Computed values

Co2Fe3 (space group C2/m), -2.4% biaxial strain in the (001) plane | DFT-LDA | net spin moment 2.28 μ_B/atom
MnPbAl2 (space group I4/mmm), on the lattice of MnGaAl2 | r²SCAN | net spin moment 0.69 μ_B/atom
FeCo3Cu2 intermetallic (space group P2/m, monoclinic) | GGA-PBEsol | net spin moment 1.22 μ_B/atom
manganese iron boride MnFeB2 (space group Amm2, orthorhombic), +4.5% biaxial strain in the (001) plane, other dimensions held | DFT-LDA | net spin moment 0.87 μ_B/atom [measured: unstrained MnFeB2 (alloy, Pnma): saturation moment per atom 0.6816 μB (magnetometry)]
lanthanum iron zinc oxide La2FeZnO6 (space group R-3, rhombohedral), at 20 GPa | HSE | net spin moment 0.20 μ_B/atom
MnPd2Pt (space group P4/mmm) | r²SCAN+SOC | net spin moment 1.18 μ_B/atom
Hf2VC (space group P63/mmc) | SCAN+rVV10 | net spin moment 0.43 μ_B/atom
Ba3Fe2PbS9 (space group P-3m1) | GGA-PBEsol | net spin moment 0.41 μ_B/atom
yttrium lutetium cobalt carbide YLu3Co4C4 (space group I-42m, tetragonal) | r²SCAN | net spin moment 0.36 μ_B/atom
Fe2NiPd intermetallic (space group Cmmm, orthorhombic) | HSE | net spin moment 1.86 μ_B/atom
Ir2NiAu2 (space group R-3m) | GGA-PBEsol | net spin moment 0.02 μ_B/atom
Fe5Ir intermetallic (space group C2/m, monoclinic) | MGGAC | net spin moment 2.42 μ_B/atom